HSE06+D3(BJ) predicts that V2HfS6 (P-31m) (remark: doubtful: the run may have ended in a false, metastable or unconverged electronic or spin state; without LO-TO splitting) has a top optical phonon of 436 cm⁻¹.

DFT (LDA) gives ZrCuSn (P63mc) a lowest optical phonon at the zone centre (negative if imaginary) of 95.51 cm⁻¹.

WC gives RuMnNb2 (Fm-3m) a mean Fermi velocity of 2.985 10⁵ m/s.

MACE-MPA-0 (machine-learned potential) gives SnHfScN (P63mc) a bulk modulus of 131 GPa.

DFT (r2SCAN) gives Mg2BaO3 (Immm) (-1.5% isotropic strain within the (010) plane) a calculated band gap of 3.74 eV.

rev-vdW-DF2 predicts that SnNbSc (P4/nmm) (in the unit cell of ScNbGe) has a density of states within about 0.2 eV of the Fermi level of 0.945 states/eV per atom.

hybrid DFT (HSE06) predicts that Sn3CdZnO8 (Cm) ([010] axis strained uniaxially by +1.5%) has a calculated smallest direct gap of 2.969 eV.

mBEEF gives AlPd2La (P63/mmc) a density of states within about 0.2 eV of the Fermi level of 0.525 states/eV per atom.

DFT (r2SCAN) predicts that Sc2SbTe (R3m) has a volume of 25.8 Å³ per atom.

DFT (LDA) predicts that MoLaN3 (Pmc21) has a calculated smallest direct gap of 1.608 eV.

hybrid DFT (HSE06) gives In3Au6Nb2Ta (Cmmm) an energy of formation of -0.12 eV per atom.

rMS-RPBEl predicts that HfSi5C6 (R3) (-1.5% isotropic strain within the (0001) plane) has an energy relative to the unstrained cell of 7.990 meV/atom and a mean in-plane stress, positive in tension of -7.600 GPa.

hybrid DFT (HSE06) gives RuTi3CN3 (R3m) a calculated band gap of 0.00 eV.

PET-OMat-S (machine-learned potential) gives LiF (Fm-3m) (-0.8% isotropic strain within the (110) plane) a volume of 8.3 Å³ per atom. As measured, unstrained LiF (Fm-3m) has a volume of 8.17 Å³/atom (diffraction).

GFN1-xTB (tight binding) predicts that GeSi2 (I41/amd) ([100] axis strained uniaxially by -1%) (remark: doubtful: the gap is so narrow that the bands may be crossed or inverted) has a calculated band gap of 0.14 eV.

DFT (r2SCAN) predicts that Mo4Ru (I4/m) has an energy of formation of 0.10 eV per atom.

PBEsol+DMFT predicts that RhTa (Cmcm) has a largest lasting moment of a d shell in the paramagnet of 0.027 μB, a largest instantaneous moment of a d shell of 1.250 μB and a mass enhancement of the quasiparticles of 1.030.

DFT-PBEsol predicts that ZnMg3O4 (P4/mmm) (remark: without LO-TO splitting) has a top optical phonon of 598 cm⁻¹.

PET-MAD-S 1.6 (machine-learned potential) predicts that Ga2In4As3Sb3 (P3m1) (remark: without LO-TO splitting) has a top optical phonon of 250 cm⁻¹.

DFT-PBEsol predicts that Zr3ScO (Pm-3m) has a volume of 18.2 Å³ per atom.

DFT-PBEsol predicts that Ga2SiS (I-42d) ([100] axis strained uniaxially by +2%) (remark: without LO-TO splitting) has a top optical phonon of 398 cm⁻¹.

optB88-vdW gives Al2SrO4 (Pnma) (at 10 GPa) a calculated smallest direct gap of 4.542 eV. Experimentally, Al2SrO4 (P21) at ambient pressure has an optical gap of 6.5 eV (onset of fundamental absorption in VUV spectra).

DFT-PBEsol gives RbMgH2F (P4/mmm) a volume of 13.5 Å³ per atom.

DFT (r2SCAN) predicts that Al7P4Sb3 (R3m) has a lowest optical phonon at the zone centre (negative if imaginary) of 37.46 cm⁻¹, a mean lattice thermal conductivity at 300 K of 25.51 W/(m K), a lattice thermal conductivity across the c axis at 300 K of 32.03 W/(m K) and a mean lattice thermal conductivity at 300 K with a single isotope of each element of 25.80 W/(m K).